First-principles data

[r²SCAN] O₈Ti₃V in Cm, under biaxial strain of -3% in the (001) plane: computed band gap = 0.75 eV
[LDA] BN in P6̄m2, under biaxial strain of +2% in the (0001) plane: computed band gap = 4.06 eV; vs experiment: unstrained BN (P-6m2): optical gap = 6.04 eV (deep-UV cryogenic micro-photoluminescence of the exciton)